Q: What does SevenNet-l3i5 (machine-learned potential) give for TaNbC2 [P4/mmm] (+1.5% biaxial strain in the (110) plane)?
A: The cell volume per atom is 12 Å^3/atom.

Q: What does GGA-PBE give for FeB-type titanium monosilicide [Pnma]?
A: The N(E) within ~0.2 eV of EF is 0.297 states/eV per atom.

Task: estimate the HSE result for cerium dioxide (CeO2) [I4_1/amd].
Answer: calculated electronic band gap 3.6 eV
In experiments on CeO2 (fluorite, Fm-3m), the band gap is 3.2 eV (single crystal, UV-visible absorption).

Task: estimate the GGA-PBE result for ScTiAl2O6 [P-3m1] (constrained to the ScYAl2O6 lattice).
Answer: calculated electronic band gap 0.0 eV

Q: What does GGA-PBEsol give for MgGeZnO3 [P3m1]?
A: The mass per unit volume is 4.448 g/cm^3, the mean nearest-neighbour distance is 1.999 angstrom, the a-axis length is 3.253 angstrom, the unit-cell edge length c is 8.570 angstrom and the mean distance d_avg of the 4 nearest atoms from the Ge site is 2.208 angstrom.

Task: estimate the r²SCAN result for a sheet of Mo2S3Se (remark: doubtful).
Answer: ionization energy 5.8 eV

Q: What does PET-OMAD-S (machine-learned potential) give for SrHg2PAs [P4mm] (remark: without LO-TO splitting)?
A: The top zone-centre optical mode is 267 cm⁻¹.

Task: estimate the GGA-PBEsol result for Ga2AlPAs2 [I-4m2] (-1.2% biaxial strain in the (100) plane).
Answer: cell volume per atom 22 Å^3/atom

Task: estimate the rSCAN result for Sc2PbHfO6 [R-3] (under 3 GPa pressure) (remark: doubtful).
Answer: effective mass of electrons 0.84 m0

Q: What does GGA-PBEsol give for TaWCo6 [P4/mmm]?
A: The N(E) within ~0.2 eV of EF is 0.968 states/eV per atom.

Q: What does HSE06@PBE give for SnCdO2 [P4mm]?
A: The calculated electronic band gap is 1.0 eV.

Q: What does r²SCAN give for Sr2RuFeO6 [I4/mmm]?
A: The magnetization M is 0.0 Bohr magnetons per atom.